Within PET-OMat-S (machine-learned potential), RuCs3O4 (space group I4/mmm, no. 139) is found to have an atomic volume of 24.0 Å^3/atom. TiGeSe4O12 (space group P-1, no. 2) was studied in PBEsol, where its atomic volume equals 14.9 Å^3/atom. Within PBEsol, Ta4AuC2As (space group P-6m2) (-0.8% biaxial strain in the (0001) plane) is found to have an atomic volume of 14.2 Å^3/atom. Within SOGGA, Cu3Au-type Pt3V is found to have an atomic volume of 14.3 Å^3/atom. Experiment gives it a volume of 14.59 Å³/atom (diffraction). Within PBEsol, Sn4SSe3 (space group C2/m, no. 12) is found to have an atomic volume of 25.6 Å^3/atom. Ga6PAs5 (space group C2, no. 5) (+2% uniaxial strain along [100]) was studied in SevenNet-0 (machine-learned potential), where its atomic volume equals 23.4 Å^3/atom. Within revTPSS, InMoHf2 (space group P4/mmm, no. 123) is found to have an atomic volume of 19.5 Å^3/atom. TiAs2O6F2 (space group P-3m1, no. 164) was studied in SevenNet-0+D3(BJ) (machine-learned potential), where its atomic volume equals 14.7 Å^3/atom. TaCr3Al2C2 (space group P3m1) was studied in SevenNet-l3i5 (machine-learned potential), where its atomic volume equals 12.1 Å^3/atom. Within SevenNet-l3i5 (machine-learned potential), Mg2TiSiN4 (space group Pm) is found to have an atomic volume of 11.7 Å^3/atom. Within PBEsol, Cd5S3SeTe (space group R3m, no. 160) (at 4 GPa) is found to have an atomic volume of 20.6 Å^3/atom. Within PET-MAD-S 1.6 (machine-learned potential), B4 magnesium selenide (-1.5% uniaxial strain along [1-100]) is found to have an atomic volume of 26.2 Å^3/atom. AlGa6La (space group P4/mmm, no. 123) (+2% uniaxial strain along [110]) was studied in r2SCAN, where its atomic volume equals 19.9 Å^3/atom. Within MS2, dimagnesium silicate (space group P-3m1, no. 164) is found to have an atomic volume of 10.4 Å^3/atom. In experiments on Mg2SiO4 (Pnma), the volume is 10.37 Å³/atom (295 K, diffraction). Within GFN1-xTB (tight binding), Ti4O5 (space group I4/m, no. 87) (-1% biaxial strain in the (100) plane) is found to have an atomic volume of 10.0 Å^3/atom. Within r2SCAN, Ba2YNbO6 (space group Fm-3m) is found to have an atomic volume of 15.1 Å^3/atom. As measured, Ba2YNbO6 (Fm-3m) has a volume of 14.99 Å³/atom (diffraction). Within SCAN+rVV10, Cr5B3 (space group I4/mcm, no. 140) (-0.75% biaxial strain in the (001) plane) is found to have an atomic volume of 8.8 Å^3/atom. In the lab, unstrained Cr5B3 (I4/mcm) shows a volume of 9.91 Å³/atom (diffraction). Within r2SCAN, VCa2O4 (space group Pbam, no. 55) (spins ferromagnetic) is found to have an atomic volume of 12.0 Å^3/atom. In3PtAg (space group P2/m, no. 10) was studied in PBEsol, where its atomic volume equals 20.8 Å^3/atom. Within r2SCAN, Sc6S2OSe6 (space group Imm2, no. 44) is found to have an atomic volume of 31.1 Å^3/atom. AlB2N3 (space group P63mc) was studied in MACE-MPA-0 (machine-learned potential), where its atomic volume equals 7.5 Å^3/atom. OII-hafnium dioxide (+2% uniaxial strain along [010]) was studied in PET-MAD-S 1.6 (machine-learned potential), where its atomic volume equals 10.0 Å^3/atom. Experiment gives unstrained HfO2 (P21/c) a volume of 11.53 Å³/atom (diffraction). Within PBEsol, Mg2Ca6CN (space group P4/mmm, no. 123) is found to have an atomic volume of 25.4 Å^3/atom. GaAlCr5Mo (space group Pmm2, no. 25) (+1.2% biaxial strain in the (001) plane) was studied in r2SCAN, where its atomic volume equals 12.6 Å^3/atom. ZnCu2GeS3Te (space group P1, no. 1) (at 4 GPa) was studied in PBEsol, where its atomic volume equals 19.2 Å^3/atom. Within r2SCAN, Ta10Si6C (space group P-31m) is found to have an atomic volume of 15.1 Å^3/atom. Within r2SCAN, CoPt2Cu (space group P4/mmm) is found to have an atomic volume of 13.5 Å^3/atom. Within PET-OMat-S (machine-learned potential), Cu7Rh3 (space group Cm, no. 8) is found to have an atomic volume of 12.6 Å^3/atom. Within PBEsol, BaPd2As2 (space group C2/m) (at 3 GPa) is found to have an atomic volume of 19.8 Å^3/atom. Within PET-OMat-S (machine-learned potential), GaNaTe2 (space group P-4m2, no. 115) (+0.5% biaxial strain in the (001) plane) is found to have an atomic volume of 35.7 Å^3/atom. Within LDA, carbon dioxide (space group Pbcn, no. 60) (at 8 GPa) is found to have an atomic volume of 9.8 Å^3/atom. Measurements on CO2 (Pa-3) at ambient pressure find a volume of 14.82 Å³/atom (150 K, diffraction). Within HSE06, PtCo2PdGe2 (space group P3m1, no. 156) is found to have an atomic volume of 13.5 Å^3/atom.